DFT results

According to PBEsol+SOC, FeAl2Si (P63/mmc) has an electronic DOS in a window of about ±0.2 eV centered on the Fermi energy of 0.359 states/eV per atom.
According to r2SCAN, the Cd-Pt-Ag compound Cd2PtAg (P4/mmm, tetragonal) (keeping the Mg2PtAg lattice) has an electronic DOS in a window of about ±0.2 eV centered on the Fermi energy of 0.346 states/eV per atom, a Drude plasma energy ħω_p averaged over directions of 7.674 eV, an in-plane Drude plasma frequency of 7.359 eV, a Drude plasma frequency for light polarized along c of 8.268 eV, a ρ_0λ averaged over transport directions of 9.721 10⁻¹⁶ Ω m² and an ab-plane ρ × λ of 9.851 10⁻¹⁶ Ω m².
At the vdW-DF level, PtRhAl2 (I-4m2) shows an electronic DOS in a window of about ±0.2 eV centered on the Fermi energy of 0.440 states/eV per atom and an average Fermi velocity of 5.588 10⁵ m/s.
According to HSE06, the Nb-Au compound Nb3Au2 (I4/mmm, tetragonal) (uniaxial strain ε = -1.5% along [100]) has an electronic DOS in a window of about ±0.2 eV centered on the Fermi energy of 0.516 states/eV per atom, a strain energy E_s of 2.213 meV/atom and a σ (uniaxial, tension positive) of -2.588 GPa.
According to PBEsol+SOC, the V-Ag compound V2Ag3 (I4/mmm, tetragonal) has an electronic DOS in a window of about ±0.2 eV centered on the Fermi energy of 1.169 states/eV per atom.
According to WC, the Ru-Pt compound Ru2Pt (I4/mmm, tetragonal) has an electronic DOS in a window of about ±0.2 eV centered on the Fermi energy of 0.891 states/eV per atom and an average Fermi velocity of 5.351 10⁵ m/s.
According to PBEsol, the copper nickel aluminum phosphide CuNi4AlP (P4/mmm, tetragonal) has an electronic DOS in a window of about ±0.2 eV centered on the Fermi energy of 0.496 states/eV per atom, a G_H of 81.97 GPa, a Young's modulus E in the Hill approximation of 215.9 GPa, an elastic stiffness constant C11 of 285.1 GPa, an elastic stiffness constant C12 of 155.7 GPa and an elastic stiffness constant C13 of 149.4 GPa.
At the LDA level, hexagonal close-packed elemental ruthenium shows an electronic DOS in a window of about ±0.2 eV centered on the Fermi energy of 0.776 states/eV per atom, an average Fermi velocity of 6.717 10⁵ m/s, a G_H of 228.8 GPa, a Young's modulus E in the Hill approximation of 569.0 GPa, an elastic stiffness constant C11 of 663.2 GPa and an elastic stiffness constant C12 of 211.9 GPa. When it is measured, the shear modulus is 176 GPa, the Young's modulus is 430 GPa, the C11 is 576.3 GPa and the C12 is 188 GPa (hexagonal, single crystal, 298 K).